1. Ag2SnTeSe2 (space group Cmc2_1): r2SCAN+rVV10 flatness of the equilibrium shape 1.12, share of the equilibrium shape on its main form of face 29 %, mean surface energy of the equilibrium shape 0.34 J/m²
2. Fe4O5 (space group Cmcm): r2SCAN+U largest atomic moment 3.89 μB, magnetisation 0.00 T, lead of parallel spins over the best other order -93 meV per magnetic atom
3. Hg3Te2Se (space group C2): r2SCANh computed band gap 1.5 eV
4. Mg6FeRh3B20 (space group Pm): r²SCAN density 4.28 g/cm³, energy above competing phases 124 meV/atom, cohesive energy 5.34 eV/atom, states at Fermi level 0.17 per eV per atom
5. BeAl2C2 (space group I-42d): r²SCAN volume 10 Å³/atom
6. Co4Ni5Ga (space group Cmmm): r²SCAN formation energy -0.1 eV/atom
7. CuInZrSe3 (space group Cmcm), elements: metals: r2SCAN+rVV10 energy of the cheapest swap of two unlike atoms 2.05 eV
8. NdCuO3 (space group C2/m): r²SCAN formation energy -2.2 eV/atom
9. Cs3Mo2N5 (space group I4_1): r²SCAN net magnetic moment 0.0 μB/atom
10. LaPtGe (space group I41md): GGA-PBEsol computed band gap 0.0 eV; vs lab value: band gap 0 eV (tI12 (LaPtSi type), a metal, no gap)
11. Li2ZnSnSe2S2 (space group P2_1): r²SCAN formation energy -1.0 eV/atom
12. ZnGa2SiAs4 (space group I-42m): r2SCAN, without spin-orbit coupling, at 300 K density-of-states mass of the electrons 0.29 mₑ, density-of-states mass of the holes 0.62 mₑ
13. ZrW3Re4N12 (space group C2/m): GGA-PBEsol formation energy -0.5 eV/atom
14. Li3Sc4O5 (space group P-3m1): r2SCAN+rVV10 computed band gap 0.0 eV
15. NdRuGeF (space group P4/nmm): r²SCAN shear modulus 53 GPa, Young's modulus 138 GPa
16. MgHfPtZn (space group F-43m): r²SCAN volume 17 Å³/atom
17. NiMnO3 (space group C2/m): r2SCAN+U computed least direct gap 2.17 eV; vs lab value: NiMnO3 (rhombohedral, R-3): band gap 2.2 eV (nanostructure, UV-visible absorption)
18. In2(CN2)3 (space group P312): r2SCANh net magnetic moment 0.0 μB/atom
19. Sn2NbO4 (space group P4_2/m): r²SCAN density 5.74 g/cm³, energy above competing phases 98 meV/atom, cohesive energy 5.44 eV/atom
20. RaHfO3 (space group Pm-3m): r²SCAN density 10.01 g/cm³, energy above competing phases -55 meV/atom, cohesive energy 6.84 eV/atom
21. ScSe (space group P6_3/mmc), (10-10) surface: r²SCAN (remark: on (10−10), with the saddle 0.13 eV below the gas) barrier to splitting gaseous NH3 in r2SCAN 0.00 eV
22. ZrMo2C2 (space group R-3m), (0001) surface: learned potential, on a structure that it relaxed and DFT didn't adsorption energy of CO by a learned potential, on a structure that it relaxed and DFT didn't -1.79 eV
23. LaGdSiO5 (space group P2_1/c), site: Gd: r2SCAN+U ΔSCF Stokes shift of Ce³⁺ 0.29 eV
24. Cu2Si2O5 (space group Ccc2): HSE net magnetic moment 0.0 μB/atom